1. NaScTi2O6 (#121): BLYP hole mass (harmonic mean over directions) 1.040 m_e
2. MgSiO3 (#161), uniaxial strain ∥ [1-100]: -2.4%: DFT (r2SCAN) volume 8 Å³ per atom [observed: unstrained MgSiO3 (Pbca): volume = 10.41 Å³/atom (diffraction)]
3. WZ AlAs, (0001)-plane biaxial strain: +1.5%: GFN1-xTB (tight binding) volume 22 Å³ per atom [observed: unstrained AlAs (F-43m): volume = 22.67 Å³/atom (diffraction)]
4. TiMoSe3Te (#156): rSCAN density of states within about 0.2 eV of the Fermi level 0.280 states/eV per atom
5. LuIn2GaO6 (#146): PBE0 theoretical band gap 4.2 eV
6. CoCuAl2 (#123), under 8 GPa: WC net moment 0.1 μB per atom
7. CoAl3 (P-6m2): MEAM (force field) bulk modulus 111 GPa
8. GeF2 (Pnma), -1.5% biaxial strain in the (010) plane: PBE+D3(BJ) lattice constant a 8.297 Å, lattice constant b 5.383 Å, lattice constant c 4.295 Å, density 3.830 g/cm³, mean distance to the nearest neighbour 1.906 Å, shortest distance from Ge to its first shell of neighbours 1.858 Å [observed: unstrained GeF2 (orthorhombic, P212121): density = 3.64 g/cm³ (298 K)]
9. Cs3ClBr2 (#187): DFT-PBE mean electron mass 0.41 electron masses
10. AgAl (#65), under 2.5 GPa: DFT-PBE density of states within about 0.2 eV of the Fermi level 0.274 states/eV per atom, mean Fermi velocity 10.64 10⁵ m/s
11. ScIn3N4 (#8), (001)-plane biaxial strain: +2.4%: DFT-PBEsol longest distance from Sc to its first shell of neighbours 2.119 Å, strain normal to the (001) plane -2.489 %
12. RbKH4N2 (#6): DFT (r2SCAN) (remark: doubtful) hole mass (harmonic mean over directions) 1.829 m_e